Task: estimate the PBEsol result for tetragonal CaGePt2Ti (I-4m2, No. 119).
Answer: formation enthalpy -0.84 eV per atom

Q: What does r2SCAN give for rhombohedral AuIn2SbSn2 (R-3m, No. 166)?
A: The formation enthalpy is 0.00 eV per atom.

Q: What does r2SCAN give for rhombohedral AlGa3O8Zn2 (R-3m, No. 166)?
A: The theoretical density is 5.817 g/cm³, the ⟨dNN⟩ is 1.947 Å, the lattice parameter a is 5.862 Å, the cell length c is 14.24 Å, the mean bond length at the Ga site for 6-fold coordination is 1.986 Å and the mean bond length at the Al site for 6-fold coordination is 1.928 Å.

Task: estimate the r2SCAN result for cubic cobalt triantimonide (Im-3, No. 204) (remark: without LO-TO splitting).
Answer: maximum zone-center phonon frequency (no LO-TO splitting) 268 cm-1
Experiment gives it a highest zone-centre phonon of 275 cm⁻¹ (infrared reflectivity).